Computed values

| Formula | Space group | Case | measured | Theory | Remark | Result |
|---|---|---|---|---|---|---|
| tetragonal Mn-Fe-Pd-Ni compound MnFePdNi | P4mm, No. 99 | (110) face, 7.6 Å slab | - | PW91 | - | net moment 1.96 μB per atom |
| monoclinic ordered GaP$_{0.5}$As$_{0.5}$ | C2, No. 5 | point defect $\mathrm{v_{P}}^{×}$ (site 1 of 3), 36-atom cell, chemical potentials of the pure elements | - | PET-OMat-S (machine-learned potential) | - | defect formation energy 3.12 eV |
| alpha-quartz germanium(IV) oxide | P3$_{2}$21, No. 154 | (0001) face, 9.5 Å slab | - | PBE+D3 | - | surface energy 0.97 J/m² |
| orthorhombic Pb$_{3}$HgSeTe$_{3}$ | Amm2, No. 38 | (010) face, 6.1 Å slab | - | DFT (PBEsol) | - | surface energy 0.44 J/m² |
| TaZrCu | I4mm | (100) surface, 5.8 Å film | - | DFT (PBE) | - | work function 3.67 eV |
| SnBiSbTe$_{4}$ | - | point defect $\mathrm{v_{Te}}^{×}$ (next to 3 Sb and 3 Sn) in a sheet, calculated in a cell of 28 atoms | - | HSE06@PBE | doubtful | electron affinity 4.07 eV |
| monoclinic yttrium tantalum niobium oxide (Y$_{2}$TaNbO$_{8}$) | P2, No. 3 | point defect $\mathrm{v_{O}}^{×}$ (site 3 of 4), 24-atom cell, chemical potentials of the pure elements | - | SevenNet-l3i5 (machine-learned potential) | - | defect formation energy 6.55 eV |
| orthorhombic Co-Pd compound Co$_{2}$Pd | Immm, No. 71 | point defect $\mathrm{Ni_{Co}}$, 25% Ni doping | - | DFT-LDA | - | density of states within about 0.4 eV of the Fermi level 1.109 states/eV per atom; spin polarisation near the Fermi level -62.27 %; net spin moment of the cell 6.539 μB; largest spin moment on one atom 1.768 μB |
| trigonal NbSiC$_{2}$ | P3m1, No. 156 | point defect $\mathrm{v_{Nb}}^{×}$ (site 2 of 2), 32-atom cell, chemical potentials of the pure elements | - | DFT (PBEsol) | - | defect formation energy 4.16 eV |
| tetragonal lead(II) titanate | - | point defect $\mathrm{H_{i}}^{×}$, calculated in a cell of 30 atoms | - | DFT (PBEsol) | doubtful | net spin moment of the cell 0.333 μB; largest spin moment on one atom 0.051 μB |
| trigonal ordered Si$_{0.5}$Ge$_{0.25}$Sn$_{0.25}$ | P3m1, No. 156 | (11-20) face, hydrogen-terminated film, 8.2 Å thick | - | DFT (PBE) | - | electron affinity 3.37 eV |
| tetragonal aurous bromide | P4$_{2}$/ncm, No. 138 | nanosheet, 2L | - | DFT-LDA | - | electron affinity 3.89 eV |
| tetragonal hafnium(IV) silicate | P-42$_{1}$m, No. 113 | - | HfSiO4 (amorphous): band gap = 6.0 eV | revTPSS | - | theoretical band gap 3.22 eV |
| Ti3Mo2WSe12 | P-62m | - | - | PBE+D3(BJ) | - | energy of formation -0.80 eV per atom |
| orthorhombic niobium vanadium phosphide (NbVP$_{2}$) | Imm2, No. 44 | (010) face, 4.9 Å slab | - | DFT (PBE) | - | mean distance to the nearest neighbour 2.391 Å; distance between the film's outermost nuclei 3.299 Å; shortest distance between two atoms 2.331 Å |
| tetragonal yttrium scandium indium nitride (YSc$_{2}$InN$_{4}$) | I4/mmm, No. 139 | (100) face, 9.3 Å slab | - | RPBE | - | ionization potential 3.27 eV |
| tetragonal indium metal | I4/mmm, No. 139 | point defect $\mathrm{Ga_{In}}$, 12.5% Ga doping | - | DFT (PBE) | doubtful: the k-mesh, or the interpolation on it, may be too coarse | density of states within about 0.4 eV of the Fermi level 0.498 states/eV per atom |
| trigonal ordered Cd$_{0.5}$Zn$_{0.5}$O | P3m1, No. 156 | point defect $\mathrm{N_{O}}$ (next to 1 Cd and 3 Zn), 25% N doping | - | B3LYP | doubtful | net spin moment of the cell 0.360 μB; largest spin moment on one atom 0.201 μB |
| tetragonal Ru-Sn compound RuSn$_{2}$ | I4/mcm, No. 140 | - | a = 6.389, c = 5.693 Å (diffraction) | DFT (PBEsol) | - | lattice constant a 6.357 Å; lattice constant c 5.712 Å; density 9.742 g/cm³; mean distance to the nearest neighbour 2.776 Å; shortest distance between two atoms 2.776 Å |
| monoclinic In$_{2}$Al$_{2}$S$_{5}$O | C2, No. 5 | - | - | r2SCAN+D3(BJ) | - | energy of mixing from InAlO3 and InAlS3 in the R32 structure 85.97 meV/atom |
| orthorhombic Li$_{16}$BC$_{15}$ | Fmm2, No. 42 | - | - | r2SCAN meta-GGA | - | theoretical widest gap near the Fermi level 1.631 eV; theoretical gap between filled and empty levels 1.544 eV |
| hexagonal Mg-Lu compound MgLu | P-6m2, No. 187 | (11-20) face, 8.2 Å slab | - | PET-MAD-S 1.6 (machine-learned potential) | - | surface energy 1.02 J/m² |
| NiAg2Al3 | P4/mmm | (110) surface, 8.4 Å film | - | r2SCAN meta-GGA | - | work function 4.64 eV |
| hexagonal Li-Pt compound LiPt | P-6m2, No. 187 | - | - | DFT (PBE) | - | density of states within about 0.2 eV of the Fermi level 0.314 states/eV per atom; mean Fermi velocity 8.582 10⁵ m/s |
| InS | P63/mmc | sheet, 2 layers | bulk InS (β, orthorhombic): smallest direct gap = 2.58 eV | HSE06@PBE | - | theoretical smallest direct gap 2.159 eV |
| monoclinic indium gallium arsenide (In$_{2}$GaAs$_{3}$) | Cc, No. 9 | (010) face, 12.6 Å slab | - | DFT (PBEsol) | - | theoretical band gap 0.67 eV |
| GeSiO4 | Cmmm | (010) surface, 6.1 Å film | - | PBE+D3(BJ) | - | ionization potential 7.96 eV |
| orthorhombic gold mercury oxide (AuHg$_{3}$O$_{2}$) | Pmma, No. 51 | - | - | DFT-LDA | doubtful: it includes the strain energy of another functional's geometry | energy of formation -0.21 eV per atom |
| InGaPAs | Cm | (010) surface, 10.3 Å film | - | r2SCAN meta-GGA | - | electron affinity 3.79 eV |
| CuGaO2 | Pna21 | (100) surface, 5.3 Å film | - | BLYP | - | ionization potential 4.58 eV |
| rhombohedral BeZnSTe | R3m, No. 160 | (11-20) face, 3.9 Å slab | - | HSE06@PBE | - | theoretical band gap 4.06 eV |
| monoclinic In$_{2}$SSe$_{2}$ | Cm, No. 8 | nanosheet, layer count 1 | - | DFT-LDA | doubtful: it includes the strain energy of another functional's geometry | energy of formation -0.49 eV per atom |